cubic Sc7Se8 [Fm-3m, #225] by r2SCAN meta-GGA => bulk modulus B 78 GPa
tetragonal Ta2Zn3Al14Ge [P4/nmm, #129] by r²SCAN, for the best-conducting or the mean polarisation => energy of the first plasmon for the polarisation of highest conductivity or averaged over polarisations 16.70 eV
hexagonal Na3HTe [P63/mmc, #194] by r2SCAN meta-GGA => magnetic moment 0.0 μ_B/atom
hexagonal potassium diselenide [P-62m, #189] by an independent-particle absorption spectrum (r²SCAN+rVV10, shifted to HSE06's gap) => independent-particle birefringence Δn in the long-wavelength limit 0.407, index of refraction n(λ → ∞) at the independent-particle level 1.91, independent-particle electronic dielectric constant 3.65, theoretical maximum solar cell efficiency for a film 100 nm thick 1.1 %, calculated offset of the absorption edge above Eg 2.36 eV
rhombohedral LaY3Rh3PtSbTe3 [R3m, #160] by r²SCAN's bands fitted to HSE06's (with spin-orbit coupling) => SOC-included HSE06 gap of the input bands 0.71 eV
B3As2P [I-4m2] by HSE06 hybrid DFT => volume per atom 13 A^3/atom
rhombohedral Ba6HgMn4O15 [R32, #155] by r²SCAN+U => volume per atom 15 A^3/atom
monoclinic ScGeTe3 [P21/m, #11] by r²SCAN+D4 => magnetic moment 0.0 μ_B/atom
ScCdBi [P4/nmm] by rev-vdW-DF2 => D_calc 8.07 g/cm^3, E_hull (compound itself excluded from the hull) 110 meV atom⁻¹, D(EF) 0.40 per eV per atom
cubic Li10ZnP4 [P-43m, #215] by r2SCAN meta-GGA => shear modulus 40 GPa, elastic modulus (E) 93 GPa
Ti3ZnN [Pm-3m] by a learned potential, harmonic, on a structure that the potential relaxed and DFT didn't => lowest zone-center optical phonon frequency (MLIP, imaginary shown as negative) 174 cm-1, highest zone-centre mode wavenumber from an ML force field neglecting LO/TO splitting 687 cm-1, MLIP-predicted frequency of the softest cell-doubling mode (negative for an unstable mode) -28 cm-1, frequency of the most unstable phonon mode with a machine-learned interatomic potential (negative, or 0 if all modes are stable) -28 cm-1, MLIP maximum phonon frequency 687 cm-1
orthorhombic lanthanum tantalate by r2SCAN meta-GGA => bulk modulus B 140 GPa
monoclinic Ca7Pd3O12 [C2, #5] by r2SCAN meta-GGA => D_calc 4.74 g/cm^3, E_hull (compound itself excluded from the hull) 25 meV atom⁻¹, cohesion energy 5.06 eV/atom
orthorhombic Cs3AlCH2Te2 [Pbca, #61] by r2SCAN meta-GGA => calculated band-gap energy 2.7 eV
α-MgH2 [P42/mnm], temperature: 300, bands: hse06, carriers: electrons, doping: 19 by strained cells' levels (r²SCAN, without spin-orbit coupling) => deformation potential Ξ of the conduction band 2.2 eV
CrTaO4 [P2/m] by r²SCAN+U => calculated band-gap energy 1.9 eV; vs experiment: CrTaO4 (alloy, P42/mnm): band gap 2.82 eV (UV-vis diffuse reflectance)